Simulation summary

Compound, Space group, System, Functional, Remark, Result, measured
hexagonal iron selenide, "P6_3/mmc, No. 194", -1.5% equibiaxial strain in (0001), revTPSS, -, total magnetic moment per atom 1.17 μB per atom, -
GeCO4, "P2_1, No. 4", -, RPBE+D3, doubtful: it includes the strain energy of another functional's geometry, enthalpy of formation -1.11 eV atom⁻¹, -
cesium hexafluorotitanate (Cs2TiF6), "P-3m1, No. 164", "ε_[1-100] = +1.2%, uniaxial", LDA, -, E(ε) − E(0) 0.283 meV/atom; uniaxial tensile stress (negative in compression) 0.524 GPa, -
Hg2CaAs2, "I4/mmm, No. 139", -, PET-OMat-S (machine-learned potential), -, volume 27.8 Å³/atom, -
Al5GaP3As3, "P3m1, No. 156", +1% equibiaxial strain in (0001), LDA, -, electron effective mass 0.35 m_e, -
TiSi4C5, "I-4m2, No. 119", -, PBEsol, -, hole effective mass (harmonic mean over directions) 0.621 m_e, -
SnSi2, "P-3m1, No. 164", -, PBEsol, doubtful: the gap is so narrow that the bands may be crossed or inverted, calculated lowest direct bandgap 0.023 eV, -
CuSbPCl, "P3m1, No. 156", -, r²SCAN+D3(BJ), -, volume 20.9 Å³/atom, -
hexagonal Na3Bi, P63/mmc, -, PBE, -, enthalpy of formation -0.33 eV atom⁻¹, "formation enthalpy -190.5 kJ/mol, or -0.4936 eV/atom"
MoSTe, -, sheet, r2SCAN, doubtful, EA 3.49 eV, -
GaAlSb2, "P3m1, No. 156", -, MS2, -, hole effective mass (harmonic mean over directions) 0.132 m_e, -
strontium plumbate (SrPbO3), "Pm-3m, No. 221", -, PBE, -, theoretical density 7.204 g/cm^3; average nearest-neighbour interatomic distance 2.323 Å; lattice parameter a 4.291 Å; mean Pb-site bond distance (CN = 6) 2.146 Å, "SrPbO3 (perovskite, Pnma): density 7.828 g/cm³ (from unit-cell volume)"
WGeSi, "I4mm, No. 107", pressurized to 6 GPa, r²SCAN+SOC, -, electronic DOS in a window of about ±0.2 eV centered on the Fermi energy 0.091 states/eV per atom, -
fluorite-type SrCl2, Fm-3m, +1% biaxial strain in the (001) plane, PBEsol, -, theoretical density 3.150 g/cm^3; average nearest-neighbour interatomic distance 3.005 Å; shortest bond length from Sr to its first coordination sphere 3.005 Å; longest Sr bond length in the first coordination shell 3.005 Å; out-of-plane strain ε⊥ for the (001) orientation -0.542 %, "unstrained SrCl2 (fluorite, Fm-3m): density 3.052 g/cm³ (300 K, X-ray density)"
D022 Pd3Nb, "I4/mmm, No. 139", -, PBEsol, -, volume 15.0 Å³/atom, volume 14.90 Å³/atom (diffraction)
Ba2ZrTiO6, P4/mmm, -0.75% biaxial strain in the (001) plane, PBE, -, volume 13.9 Å³/atom, -